Simulation summary

Formula  Symmetry  observed  Theory  Volume per atom [Å^3/atom]
ZrNF  R-3m  -  r²SCAN+D4  11.7
Ti3Sn4Ge2F24  P21/c  -  rev-vdW-DF2  14.9
BaMg3In2  P6/mmm  -  DFT (r2SCAN)  28.7
Pt4Ge  Cmmm  -  DFT-PBEsol  15.9
KBaCu2As2  P-3m1  -  DFT (r2SCAN)  24.9
ordered Na2W0.5Mo1.5O7  P21  -  r²SCAN+rVV10  12.1
TlGe2SbSe6  P1  -  r²SCAN+rVV10  28.9
tetragonal rutile SnO2  -  volume 11.91 Å³/atom (diffraction)  hybrid DFT (HSE06)  12.0
NaGaSeS  Ima2  -  r²SCAN+rVV10  21.2
SrAsH  R3m  -  DFT (r2SCAN)  22.4
CsSnTaS5  P1  -  r²SCAN+rVV10  27.6
AgNbMoO6  P1  -  PBE0  13.5
Cu2ZrCl6  C2  -  r²SCAN+D4  22.8
La2Th  R3m  -  DFT (r2SCAN)  35.3
SrHg5  P6/mmm  -  DFT (r2SCAN)  27.6
NaBaPtH3  P63/mmc  -  DFT (r2SCAN)  16.4
Sr2YVO6  P21/c  -  DFT (r2SCAN)  13.2
BaNiSn3  I4mm  -  DFT (r2SCAN)  25.6
K2TeI2Cl4  C2/m  -  r²SCAN+rVV10  34.4
orthorhombic antiperovskite Ca3SiO  Pnma  volume 20.98 Å³/atom (diffraction)  r²SCAN+rVV10  20.6
KAu4  I4/mmm  -  DFT (r2SCAN)  21.9
NaOH  P4/nmm  NaOH (P21/m): volume 10.98 Å³/atom (diffraction)  r²SCAN+rVV10  10.1
Ni4Be3Si3  P-3m1  -  DFT-PBEsol  10.9
YbRuH3  Pm-3m  -  DFT (r2SCAN)  9.4
PdBi2  Fm-3m  PdBi2 (I4/mmm): volume 24.46 Å³/atom (diffraction)  r²SCAN+rVV10  25.9
BaPt2Cd2  I4/mmm  -  DFT (r2SCAN)  23.8
NaSH  Cmc21  -  r²SCAN+rVV10  16.9
ThAg2  I4/mmm  ThAg2 (P6/mmm): volume 22.65 Å³/atom (diffraction)  DFT-PBEsol  21.9
Li11Ge2Si2  C2/m  -  DFT (r2SCAN)  14.6
ordered KTa0.5Nb0.5O3  Pm  -  DFT (r2SCAN)  12.8
ZrTi2O3  P-6  -  DFT (r2SCAN)  11.2
V2AlB2  P-6m2  -  DFT-PBE  10.8